Calculated properties

According to SevenNet-l3i5 (machine-learned potential), hexagonal TaVCo<sub>6</sub> [#187] (at 8 GPa) has a volume per atom of 11 A^3/atom.
According to PBE, monoclinic HfZrW<sub>2</sub>N<sub>4</sub>O<sub>4</sub> [#8] has a volume per atom of 14 A^3/atom.
According to PBEsol, monoclinic niobium dioxide (NbO<sub>2</sub>) [#12] has a volume per atom of 14 A^3/atom. In the lab, NbO2 (I41/a) shows a volume of 11.68 Å³/atom (diffraction).
According to PBE+D3(BJ), monoclinic tin(IV) chloride (SnCl<sub>4</sub>) [#13] (remark: doubtful) has a volume per atom of 27 A^3/atom.
According to PW91, Zr<sub>2</sub>CAl MAX phase has a volume per atom of 18 A^3/atom.
According to MACE-MPA-0 (machine-learned potential), monoclinic Hg<sub>4</sub>SSe<sub>3</sub> [#8] has a volume per atom of 30 A^3/atom.
At the PBE level, tetragonal Lu<sub>2</sub>ScInN<sub>4</sub> [#119] shows a volume per atom of 13 A^3/atom.
At the rev-vdW-DF2 level, trigonal AlGaN<sub>2</sub> [#156] shows a volume per atom of 11 A^3/atom.
According to Stillinger-Weber (force field), Zn2SeTe [R3m] (-1% biaxial strain in the (0001) plane) has a volume per atom of 25 A^3/atom.
At the TPSS level, Na2PtC2 [P-3m1] shows a volume per atom of 19 A^3/atom.
According to PBE, tetragonal Mn<sub>6</sub>SnGeC<sub>2</sub> [#123] has a volume per atom of 11 A^3/atom.
At the PBE+U level, orthorhombic GdNiAl<sub>4</sub> [#63] shows a volume per atom of 18 A^3/atom.
At the LDA level, RuPBr [P-6m2] (at 1 GPa) (remark: doubtful) shows a volume per atom of 18 A^3/atom.
At the PET-MAD-S 1.6 (machine-learned potential) level, monoclinic GeSi<sub>9</sub> [#8] (+1% uniaxial strain along [010]) shows a volume per atom of 21 A^3/atom.
At the MACE-MPA-0 (machine-learned potential) level, orthorhombic MnFeCo<sub>2</sub>Ni<sub>4</sub> [#25] (+3.6% uniaxial strain along [001]) shows a volume per atom of 12 A^3/atom.
According to PET-OMAD-S (machine-learned potential), cubic CsRb<sub>3</sub>Au<sub>4</sub> [#229] has a volume per atom of 34 A^3/atom.
At the r2SCAN level, trigonal InGa<sub>5</sub>As<sub>2</sub>Sb<sub>4</sub> [#156] shows a volume per atom of 28 A^3/atom.
At the MACE-MPA-0 (machine-learned potential) level, tetragonal LuNbO<sub>2</sub>Se<sub>2</sub> [#115] (at 2 GPa) shows a volume per atom of 20 A^3/atom.
According to RPBE, trigonal Ag<sub>2</sub>CuBi [#156] has a volume per atom of 21 A^3/atom.
According to rVV10, orthorhombic SnGeTe<sub>2</sub> [#31] (+0.8% biaxial strain in the (010) plane) has a volume per atom of 32 A^3/atom.
According to PET-MAD-S 1.6 (machine-learned potential), orthorhombic Pd<sub>3</sub>Ag<sub>3</sub>Sn<sub>2</sub> [#25] (-2.4% biaxial strain in the (100) plane) has a volume per atom of 17 A^3/atom.
According to PET-OMat-S (machine-learned potential), orthorhombic Cs<sub>2</sub>MnFeS<sub>4</sub> [#44] (-1% biaxial strain in the (001) plane) (remark: not the ground state) has a volume per atom of 29 A^3/atom.
According to r2SCAN, monoclinic Sn<sub>5</sub>C<sub>3</sub> [#6] (at 3 GPa) has a volume per atom of 19 A^3/atom.
According to MACE-MPA-0 (machine-learned potential), orthorhombic YHfFe<sub>2</sub>Co<sub>2</sub> [#44] has a volume per atom of 15 A^3/atom.
According to PBEsol, orthorhombic Au<sub>4</sub>CuIn<sub>2</sub>Sn [#25] has a volume per atom of 19 A^3/atom.
At the LDA level, trigonal B<sub>2</sub>NP [#156] shows a volume per atom of 9 A^3/atom.
At the PBE level, monoclinic In<sub>2</sub>GaAlN<sub>4</sub> [#6] shows a volume per atom of 14 A^3/atom.
According to vdW-DF-C09, wurtzite beryllium telluride [#186] (-2.25% biaxial strain in the (0001) plane) has a volume per atom of 21 A^3/atom.
According to PET-MAD-S 1.6 (machine-learned potential), monoclinic Ga<sub>3</sub>AlN<sub>4</sub> [#8] has a volume per atom of 11 A^3/atom.
At the r2SCAN level, cubic Laves phase HfZn<sub>2</sub> shows a volume per atom of 16 A^3/atom. When it is measured, the volume is 16.34 Å³/atom (diffraction).
According to PET-OMat-S (machine-learned potential), cubic ScHfFe<sub>4</sub> [#216] has a volume per atom of 14 A^3/atom.
At the Tersoff (force field) level, SiGe [P3m1] (-1.5% biaxial strain in the (11-20) plane) shows a volume per atom of 21 A^3/atom.